Formula  Symmetry  System  Theory  Remark  Result  observed
La$_{2}$YScO$_{6}$  P2$_{1}$/c  -  DFT-HSE06  -  calculated E$_{g}$ (direct) 6.163 eV  -
Pd3Se2  Cmcm  (100) surface, 5.4 Å film  SOGGA  doubtful  N(E) within ~0.2 eV of E$_{F}$ 0.474 states/eV per atom  -
Sr$_{2}$ZnAsBi  Cmc2$_{1}$  -  DFT-HSE06  -  calculated maximum gap around the Fermi energy 0.619 eV; calculated electronic gap between occupied and empty levels 0.619 eV  -
monoclinic WO3  P21/c  In substituting for W (site 2 of 2), 1 in 8  BEEF-vdW  -  largest atomic spin magnetic moment 0.484 μ_B  -
Sr$_{6}$Au$_{9}$Ag$_{3}$Al$_{10}$Cd$_{2}$  P2  far pair  DFT-PBEsol  doubtful: the reference from which the result counts may be unsound  pair association energy (negative favors association) 0.040 eV  -
V$_{2}$CGe  R3m  -  DFT-r2SCAN  -  formation energy -0.5 eV atom⁻¹  -
γ-GaSe  R3m  -  DFT (LDA)  -  calculated maximum gap around the Fermi energy 0.736 eV; calculated electronic gap between occupied and empty levels 0.736 eV  band gap = 2.1 eV (Photoluminescence)
ordered Hg$_{0.2}$Zn$_{0.8}$S$_{0.8}$Se$_{0.2}$  Cm  neutral vacancy on the S sublattice (V$_{S}$) (site 2 of 4), 30-atom cell, from the pure elements  DFT-r2SCAN  -  ΔE$_{f}$ 1.1 eV  -
LiBr  P4$_{2}$/mnm  Se atom occupying a Br lattice site (Se$_{Br}$), 1 in 16  PBEsol+D3(BJ)  doubtful: it includes the strain energy of another functional's geometry  substitution energy 3.3 eV  -
NaCaCoH$_{6}$  F$\bar{4}$3m  neutral vacancy on the Ca sublattice (V$_{Ca}$), 36-atom cell, from the pure elements  r2SCAN+rVV10  doubtful: it includes the strain energy of another functional's geometry  ΔE$_{f}$ 7.6 eV  -
(110)-oriented Ti$_{4}$MoIr$_{5}$ surface  P4/mmm  6.1 Å film  DFT-r2SCAN  -  WF 4.5 eV  -
Cs2PbF6  P-3m1  -  DFT (LDA)  doubtful: it includes the strain energy of another functional's geometry  formation energy -2.6 eV atom⁻¹  -